Computed values

Q: What does MACE-MPA-0 (machine-learned potential) give for Al2B6N5P3 (P3m1)?
A: The volume is 9.4 Å³/atom.

Q: What does PBEsol give for tetragonal Ti5Al11 (P4mm) (+3.6% uniaxial strain along [110])?
A: The volume is 15.9 Å³/atom.

Task: estimate the Stillinger-Weber (force field) result for monoclinic ordered CdS0.4Se0.2Te0.4 (Cm).
Answer: volume 28.8 Å³/atom

Task: estimate the r2SCAN+D3(BJ) result for trigonal ordered GeS0.8Se1.2 (P3m1).
Answer: volume 21.5 Å³/atom

Q: What does MACE-MPA-0 (machine-learned potential) give for tetragonal DyPtSb (I-4m2)?
A: The volume is 23.9 Å³/atom.

Q: What does rVV10 give for monoclinic CBr4 (C2/c) (at 8 GPa)?
A: The volume is 21.5 Å³/atom.

Q: What does PET-OMAD-S (machine-learned potential) give for cubic HfRuRhIn (P-43m) (-1.5% biaxial strain in the (111) plane)?
A: The volume is 15.9 Å³/atom.

Task: estimate the r2SCAN+rVV10 result for FeN3O3Br (P63mc).
Answer: volume 17.0 Å³/atom

Task: estimate the PET-MAD-S 1.6 (machine-learned potential) result for monoclinic HgPbSSe (P2/m) (at 6 GPa).
Answer: volume 23.1 Å³/atom

Task: estimate the PBEsol result for tetragonal Fe4Co3Pd (I4/mmm).
Answer: volume 11.6 Å³/atom

Task: estimate the optB88-vdW result for rhombohedral Ag3VSSe3 (R3m).
Answer: volume 28.7 Å³/atom

Task: estimate the PET-MAD-S 1.6 (machine-learned potential) result for monoclinic Lu2OS2 (P21/c) (at 2.5 GPa).
Answer: volume 17.7 Å³/atom

Q: What does rev-vdW-DF2 give for Hf2TaS5Te (Cm)?
A: The volume is 22.5 Å³/atom.

Task: estimate the PET-OMAD-S+D3(BJ) (machine-learned potential) result for C10H12N2O8S2 (P-1).
Answer: volume 10.1 Å³/atom
When C10H12N2O8S2 (P-1) is measured, the volume is 10.53 Å³/atom (diffraction).

Task: estimate the WC result for rhombohedral Li4NCl (R-3m).
Answer: volume 12.7 Å³/atom

Q: What does PBEsol give for orthorhombic CoNiFeCu (Pmm2) (-1.5% biaxial strain in the (001) plane)?
A: The volume is 10.6 Å³/atom.

Task: estimate the SevenNet-l3i5 (machine-learned potential) result for tetragonal Sr2CdH6 (I4/mmm) (remark: doubtful: it relaxed to a cell whose proportions differ from the given one's by over 8%).
Answer: volume 13.2 Å³/atom

Task: estimate the PBEsol result for cubic SrMnIn3 (Pm-3m).
Answer: volume 25.7 Å³/atom

Q: What does PET-OMat-S (machine-learned potential) give for tetragonal UNi2Ge2 (I4/mmm)?
A: The volume is 16.0 Å³/atom.
Experiment gives UNi2Ge2 (I4/mmm) a volume of 15.96 Å³/atom (diffraction).

Task: estimate the PET-OMat-S+D3(BJ) (machine-learned potential) result for monoclinic C8H10 (P21/c) (at 4 GPa).
Answer: volume 7.1 Å³/atom
As measured, C8H10 (P21/c) at ambient pressure has a volume of 9.18 Å³/atom (160 K, diffraction).

Q: What does MACE-MPA-0+D3(BJ) (machine-learned potential) give for HgCl (I4/mmm)?
A: The volume is 28.3 Å³/atom.
Experimentally, it has a volume of 27.35 Å³/atom (diffraction).

Task: estimate the PBEsol result for Mg2Y2Rh4SnSi3 (C2/m).
Answer: volume 17.2 Å³/atom

Task: estimate the PBEsol result for W2CoNi2Si4 (P3m1).
Answer: volume 13.8 Å³/atom

Task: estimate the r2SCAN result for Co3Mn2Pd2Ni (P-4m2).
Answer: volume 13.0 Å³/atom

Q: What does PBEsol give for orthorhombic Sc3FeO6 (Cmc21) (spins alternating (001) planes)?
A: The volume is 10.9 Å³/atom.

Task: estimate the PET-OMAD-S (machine-learned potential) result for Ge3SiC2 (Imm2).
Answer: volume 15.2 Å³/atom

Q: What does PET-MAD-S 1.6 (machine-learned potential) give for BeZnSeTe (R3m)?
A: The volume is 22.7 Å³/atom.

Task: estimate the PET-MAD-S 1.6 (machine-learned potential) result for monoclinic Pb4CdS2Te3 (Cm) (at 4 GPa).
Answer: volume 27.9 Å³/atom

Q: What does r2SCAN give for monoclinic Zr4PdPt3Ge4 (Pm)?
A: The volume is 17.1 Å³/atom.

Task: estimate the rVV10 result for monoclinic ZrSnPtSe3Te3 (Cm) (+1.6% biaxial strain in the (100) plane).
Answer: volume 27.9 Å³/atom

Q: What does PET-OMat-S (machine-learned potential) give for rhombohedral KTlMnSnI6 (R3)?
A: The volume is 41.9 Å³/atom.

Q: What does SevenNet-l3i5 (machine-learned potential) give for CsPdO6Cl (P312)?
A: The volume is 16.6 Å³/atom.